Task: estimate the SevenNet-l3i5 (machine-learned potential) result for Ti6GaAs (P-6m2) (remark: without LO-TO splitting).
Answer: ω_max(Γ) 270 cm⁻¹

Task: estimate the PBEsol result for AuCrS2 (R-3m).
Answer: atomic volume 18 Å^3/atom
When AuCrS2 (R3m) is measured, the volume is 18.78 Å³/atom (diffraction).

Task: estimate the PET-OMAD-S+D3(BJ) (machine-learned potential) result for Zn4SeTe3 (Pmm2).
Answer: atomic volume 26 Å^3/atom

Task: estimate the GFN1-xTB (tight binding) result for a two-dimensional crystal of NbWMoS6.
Answer: computed energy band gap 0.0 eV

Task: estimate the r2SCAN result for SnGeSi (P3m1) (-1.2% uniaxial strain along [0001]).
Answer: atomic volume 26 Å^3/atom

Task: estimate the PBEsol result for Pb3HfZrRuO9 (P3m1).
Answer: ρ 9.329 g/cc, mean NN distance 2.108 Å, length of lattice vector a 5.731 Å, c-axis lattice parameter 7.110 Å and mean bond length between the Ru site and its 6 nearest neighbours 1.973 Å

Q: What does MACE-MPA-0 (machine-learned potential) give for hexagonal close-packed nickel (+1.6% uniaxial strain along [1-100], other dimensions held) (remark: without LO-TO splitting)?
A: The ω_max(Γ) is 277 cm⁻¹.

Task: estimate the PBE+U result for GdRu4P12 (Im-3).
Answer: formation energy from the elements -0.7 eV atom⁻¹